We ran DFT (LDA) on FeCo2Ge (Pm-3m) (remark: doubtful: it includes the strain energy of another functional's geometry) and found that its E_form is -0.05 eV atom⁻¹. Experimentally, FeCo2Ge (Fm-3m) has a formation enthalpy of -46.39 kJ/mol, or -0.1202 eV/atom (powder, 298 K, high-temperature direct synthesis calorimetry). We ran MACE-MPA-0 (machine-learned potential) on Si4CGe3 (Cm) and found that its E_form is 0.21 eV atom⁻¹. When Al2Rh2Ca (P4/nmm) is calculated with r2SCAN+rVV10 (remark: doubtful: it includes the strain energy of another functional's geometry), the E_form is -0.82 eV atom⁻¹. We ran rMS-RPBEl on Fe2P (diiron phosphide) (Pnma) (remark: doubtful: it includes the strain energy of another functional's geometry) and found that its E_form is -0.38 eV atom⁻¹. When Fe2P (P-62m) is measured, the formation enthalpy is -161 kJ/mol (298 K).